DFT results

Calculations on 24R-carborundum (+2.4% uniaxial deformation along [1-100]) with PBE yield a mean transverse strain ε<sub>trans</sub> of -0.320 %. Measurements on unstrained AgHgAsS3 (Cc) find an optical gap of 1.9 eV (at an unstated temperature). With HSE06@PBE, we obtain for laffittite (AgHgAsS<sub>3</sub>) (under biaxial strain of -4.5% in the (001) plane, other dimensions fixed) a calculated minimum vertical band gap of 2.136 eV. With PBEsol, we obtain for H2 Ti1 Zr1 (Pmmm, no. 47) (+2% uniaxial deformation along [010]) an a-axis lattice constant of 3.020 Å, a cell parameter along the b axis of 3.161 Å, a lattice parameter c of 4.714 Å, a ρ<sub>calc</sub> of 5.207 g/cc, a mean nearest-neighbor separation of 1.907 Å and a shortest Zr nearest-neighbour distance of 2.016 Å. With PBEsol, we obtain for Au1 In1 Se2 (P3m1, no. 156) an enthalpy of formation of -0.21 eV per atom. With AM05, we obtain for CaF2 (Fm-3m) a CBM effective mass of 0.55 m₀. Calculations on Al3 Cd1 Ga1 O8 Zn1 (R3m, no. 160) ((0001) in-plane biaxial strain of -1.5%) with PBEsol yield a volume per atom of 10.0 A^3/atom. With PBE+D3(BJ), we obtain for Al3 In1 O6 (Cm, no. 8) ((001) in-plane biaxial strain of +0.5%) a volume per atom of 10.8 A^3/atom. Calculations on IrAuGe2 (Pmn21) with RPBE yield a density of electronic states g(E) within roughly 0.2 eV on either side of the Fermi level of 0.323 states/eV per atom. In experiments on Sn (I41/amd), the volume is 27.06 Å³/atom (298 K, diffraction). Calculations on Sn (Pm-3m) with SCAN yield a volume per atom of 28.4 A^3/atom. With SevenNet-0 (machine-learned potential), we obtain for NbCu (R-3m) a volume per atom of 15.8 A^3/atom. Calculations on C1 N5 Ti6 (P2/m, no. 10) (+1.5% uniaxial deformation along [010]) with LAK (remark: doubtful: the average over energy may be far from the value at the Fermi level itself, and can even change the other way) yield a density of electronic states g(E) within roughly 0.4 eV on either side of the Fermi level of 0.382 states/eV per atom. In experiments on unstrained CdTiO3 (Pnma), the band gap is 2.8 eV (powder, diffuse reflectance). Calculations on cadmium titanium oxide (R3c, no. 161) (at the lattice parameters of ZnTiO<sub>3</sub>) with PBE yield a calculated band gap of 2.49 eV. When Cs2SnI6 (Fm-3m) is measured, the volume is 43.67 Å³/atom (293 K, diffraction). Calculations on vacancy-ordered double perovskite cesium hexaiodostannate(IV) with PBEsol+D3 yield a volume per atom of 40.9 A^3/atom. With PBEsol, we obtain for Ba2 Cu1 Te3 (P-6, no. 174) a density of electronic states g(E) within roughly 0.2 eV on either side of the Fermi level of 0.937 states/eV per atom. With PBEsol, we obtain for Al2 Mg1 O6 Ti1 (P4/mmm, no. 123) an enthalpy of formation of -2.48 eV per atom. With r²SCAN, we obtain for Mo1 Nb1 W2 (Pm, no. 6) (external pressure of 4 GPa) a volume per atom of 16.1 A^3/atom.